First-principles data

## BeAu4Se6 (R-3m)
RPBE+D3 results
density of states within about 0.4 eV of the Fermi energy: 0.342 states/eV per atom

## GaS, sheet
GGA-PBE results
average electron effective mass: 0.22 mₑ

## CaMnBi2 (P4/nmm), -2% biaxial strain in the (110) plane
GGA-PBEsol results
average volume per atom: 25.2 Å³ per atom
observed: unstrained CaMnBi2 (P4/nmm): volume 28.05 Å³/atom (diffraction)

## CoCu (R-3m), +1.5% uniaxial strain along [11-20]
MS2 results
net magnetic moment μ: 0.88 μB per atom

## CdZn6O7 (Imm2), +0.8% biaxial strain in the (010) plane
MACE-MPA-0 (machine-learned potential) results
average volume per atom: 13.1 Å³ per atom

## Al5As4Sb (I-4m2), +1% biaxial strain in the (001) plane
GGA-PBEsol results
computed E_g (direct): 1.113 eV

## Li2NbSbO6 (R-3)
SevenNet-l3i5 (machine-learned potential) results
average volume per atom: 11.0 Å³ per atom

## SnSi4C5 (I-4)
GGA-PBE results
computed E_g (direct): 2.142 eV

## Ge5Si7 (P3m1), +2% uniaxial strain along [1-100]
GGA-PBEsol results
average transverse strain: -0.447 %

## BaSr2Zn3O6 (C2)
revPBE results
average volume per atom: 16.6 Å³ per atom

## CdB2ZrO6 (R-3), +1% biaxial strain in the (0001) plane
MACE-MPA-0 (machine-learned potential) results
strain-induced change in total energy: 1.818 meV/atom
mean in-plane stress (negative in compression): 2.536 GPa

## In5P3As2 (Cm), -2.4% uniaxial strain along [010]
r²SCAN results
average volume per atom: 26.5 Å³ per atom

## zinc pyroarsenate (Zn2As2O7) (C2/m), +2% uniaxial strain along [010]
GGA-PBE results
average volume per atom: 12.5 Å³ per atom
observed: unstrained Zn2As2O7 (C2/c): volume 12.13 Å³/atom (240 K, diffraction)

## CdAl2S4 (Fd-3m), on the lattice of CdAl2Se4
GGA-PBE results
mean nearest-neighbor separation: 2.589 Å
average distance from the S site to its 4 nearest neighbors: 2.601 Å

## LiNbO3-type ZnGeO3 (R3c)
DFT-LDA results
average electron effective mass: 0.24 mₑ

## MoWO5 (I4mm)
MACE-MPA-0 (machine-learned potential) results
remark: without LO-TO splitting
ω_max(Γ): 908 cm-1

## Co4B3 (C2/c)
SevenNet-0 (machine-learned potential) results
incompressibility: 279 GPa

## K3InCl6 (Fm-3m), at 3 GPa
LAK results
average electron effective mass: 0.46 mₑ

## Al2NCl (P3m1)
r²SCAN results
remark: doubtful
density of states within about 0.4 eV of the Fermi energy: 0.092 states/eV per atom

## SnMoO5 (Amm2)
GGA-PBE results
average volume per atom: 14.7 Å³ per atom

## ZrCr4N5 (R-3m)
AM05 results
net magnetic moment μ: 0.98 μB per atom

## tantalum(IV) selenide (TaSe2), atomically thin sheet, +0.75% uniaxial strain along a shortest lattice vector
GGA-PBE results
lowest q = 0 optical phonon frequency ν_opt (minus sign if imaginary): 129.8 cm-1

## Mn3RhN (Pm-3m), at 6 GPa
GGA-PBE results
lowest q = 0 optical phonon frequency ν_opt (minus sign if imaginary): -105.5 cm-1

## NbMoS2Se2 (Pm)
PBE+D3(BJ) results
average volume per atom: 19.1 Å³ per atom

## GeSb2Se4 (I-4m2)
rSCAN results
computed band gap: 0.00 eV

## BiSb3Se2Te4, sheet
GGA-PBE results
lattice parameter a: 4.255 Å
lattice parameter b: 7.384 Å
mean nearest-neighbor separation: 3.003 Å
distance between the outermost atomic planes: 7.169 Å

## TaNbVN3 (P3m1), +1% uniaxial strain along [1-100]
DFT-LDA results
average transverse strain: -0.211 %

## Ti2SSe3, atomically thin sheet, -0.75% uniaxial strain in its plane, at right angles to a shortest lattice vector
r²SCAN results
remark: doubtful
density of states within about 0.2 eV of the Fermi energy: 0.206 states/eV per atom

## Mo2TaS5Se, atomically thin sheet
GGA-PBEsol results
density of states within about 0.2 eV of the Fermi energy: 0.340 states/eV per atom

## Cu3PSb (P-6m2), on the lattice of Cu3PAs
rev-vdW-DF2 results
density of states within about 0.2 eV of the Fermi energy: 0.649 states/eV per atom

## HfVSe4 (P4/mmm)
PET-OMat-S (machine-learned potential) results
ΔE_f: -0.64 eV/atom

## SrHfRu2Si2 (P4mm)
MACE-MPA-0 (machine-learned potential) results
incompressibility: 88 GPa